delta′-strontium metasilicate (space group P2_1/c), point defect Na_{i} | the study of a defect (r²SCAN, against HSE06's band edges, with one trapped carrier's self-interaction removed) | defect formation energy (DFE) with EF at the center of the band gap, under defect-favoring growth conditions 0.74 eV | E_f(Na_i) at EF = E_VBM + Eg/2 with μ_Na at its elemental value 0.10 eV
Ti5Si4 (space group P41212), (110) surface | RPBE | DFT-RPBE adsorption energy E_ads of O -2.53 eV
Cu2ZnSiSe2S2 (space group P1) | r2SCAN | incompressibility 79 GPa
La2FeO5 (lanthanum iron oxide) (space group Pnma) | r²SCAN+U | mean atomic volume 15.2 Å³ per atom
titanium monosulfide(10-11) (space group P-6m2) | RPBE | DFT-RPBE adsorption energy E_ads of O -2.41 eV
AgBS2 (space group I-42d), no spin | r2SCAN | mean atomic volume 16.1 Å³ per atom
Sc2SnO5 (scandium tin oxide) (space group C2/c) | r2SCAN | net magnetization 0.00 μB/atom
perovskite LuGaO3 | HSE06 | E_form -2.80 eV/atom
rock-salt barium oxide(1 0 0) (space group Fm-3m) | r2SCAN (remark: on (100), next to Ba and O) | Ea(H2* dissociation, r2SCAN) 0.14 eV | DFT-r2SCAN reaction barrier for H2 dissociation starting from the free molecule and clean surface 0.051 eV | r2SCAN dissociative adsorption energy of H2 (adjacent fragments) -0.03 eV | transition-state energy ETS for dissociative adsorption of H2 (r²SCAN) 0.05 eV
intermetallic GdCu3Al2 (space group Cmmm) | r²SCAN, from the Fermi surface | ⟨ωp⟩ 4.98 eV
SrLuCuS3 (space group Cmcm) | r2SCAN | theoretical density 5.55 g cm⁻³ | energy relative to the most stable decomposition products -46 meV atom⁻¹ | atomization energy per atom 5.07 eV/atom
SnGe7Te8 (space group R3m), point defect As_{Te} | a hydrogen-like model (on r²SCAN+rVV10's band mass) (remark: a hydrogen-like estimate) | acceptor level above the VBM 0.00 eV | depth of the defect's deepest level from the nearer band edge 0.00 eV
perovskite samarium manganite | r2SCAN | incompressibility 163 GPa [experiment: bulk modulus 149 GPa (orthorhombic perovskite, 300 K, synchrotron powder XRD in diamond anvil cell)]
BaAs2S4 (space group P2_1/c) | HSEsol | E_form -0.85 eV/atom
SrMg2Rh (space group Cmcm), (041) surface | r2SCAN | surface energy σ 0.74 J m⁻²
B2 AuCd (space group Pm-3m) | PBEsol | average energy of a set of vacancies 0.40 eV